DFT results

| formula | space group | case | theory | remark | result | measured |
|---|---|---|---|---|---|---|
| Zr$_{4}$PdPt$_{3}$Ge$_{4}$ | P$\bar{4}$3m | - | PET-MAD-S 1.6 (machine-learned potential) | - | ΔE$_{f}$ -1.02 eV per atom | - |
| Na2CdZnP2 | P-6m2 | - | N12-SX | - | calculated band gap 1.17 eV | - |
| Ag3NbSeTe3 | R3m | - | PBEsol+DMFT | - | largest screened d-shell local moment in the paramagnetic phase 0.067 Bohr magnetons; largest instantaneous d-electron local moment 1.724 Bohr magnetons | - |
| SO$_{2}$ | Fdd2 | - | SOGGA | without LO-TO splitting | highest optical phonon frequency at Γ 1241 cm^-1 | SO2 (Aea2): highest zone-centre phonon 1322 cm⁻¹ (infrared absorption) |
| RbCa$_{2}$Cl$_{5}$ | Immm | - | mBEEF | - | volume 28.3 Å^3/atom | - |
| KMgBiCl6 | P312 | - | PBEsol | - | lowest zone-center optical phonon frequency (negative if imaginary) 33.24 cm^-1; mean electronic dielectric constant ε$_{∞}$ 3.061; static refractive index n(0) averaged over directions 1.750; Δn (n$_{e}$ − n$_{o}$) -0.155 | - |
| ordered Ga$_{0.25}$Al$_{0.75}$P$_{0.75}$As$_{0.25}$ | R3m | - | HSE06 | - | calculated lowest direct bandgap 2.628 eV | - |
| B2 ScAl | Pm-3m | - | PBEsol | - | B$_{0}$ 82 GPa | - |
| Pt6SnPb5 | R32 | - | r2SCAN | - | a 7.430 Å; unit-cell edge length c 16.54 Å; density 14.65 g/cm3; average nearest-neighbor distance ⟨d$_{NN}$⟩ 2.771 Å; shortest Pb–neighbor distance in the first coordination shell 2.785 Å; largest Pb–ligand distance in the first coordination shell 2.913 Å | - |
| Ti4Pt4GeSi3 | I-42m | - | PET-OMAD-S (machine-learned potential) | - | Voigt–Reuss–Hill shear modulus 66.41 GPa; aggregate Young's modulus Y (VRH) 176.3 GPa; elastic stiffness c11 231.3 GPa; elastic stiffness c12 139.2 GPa; elastic stiffness c13 139.2 GPa; elastic stiffness c33 231.6 GPa | - |
| Cd$_{6}$STe$_{5}$ | C222 | - | Stillinger-Weber (force field) | - | Voigt–Reuss–Hill shear modulus 22.08 GPa; aggregate Young's modulus Y (VRH) 56.95 GPa; Poisson's ratio (Voigt–Reuss–Hill average) 0.290; v$_{L}$ (polycrystal) 3.600 km s⁻¹; polycrystalline transverse sound velocity 1.958 km s⁻¹; Debye temperature from elastic constants 204.2 K | - |
| Sc$_{3}$Co$_{6}$AlIn$_{2}$ | C2/m | - | PBEsol | - | lowest zone-center optical phonon frequency (negative if imaginary) 95.53 cm^-1 | - |
| Na$_{2}$MnSnS$_{4}$ | I$\bar{4}$ | +1% biaxial strain parallel to (001) | PET-OMat-S (machine-learned potential) | - | maximum phonon frequency at Γ (simulation cell) 348.1 cm^-1; energy difference ΔE with respect to the unstrained lattice 0.394 meV/atom; ⟨σ$_{∥}$⟩ (tension positive) 0.230 GPa | - |
| alpha-SnS | - | -1.5% [010] uniaxial strain | PBEsol | - | volume 23.4 Å^3/atom | unstrained SnS (Pnma): volume 24.19 Å³/atom (diffraction) |
| ZrCo$_{2}$P$_{2}$ | I4/mmm | - | HSE06 | - | lowest zone-center optical phonon frequency (negative if imaginary) 151.2 cm^-1 | - |
| AsSBr | P21/m | - | rVV10 | - | calculated band gap 1.12 eV | AsSBr (phase not stated): optical gap 2.67 eV (absorption edge) |